DFT results

- potassium nickel arsenide (K2NiAs2) (space group No. 63): GGA-PBE volume per atom 27.3 Å³ per atom [experimental value: volume = 26.32 Å³/atom (diffraction)]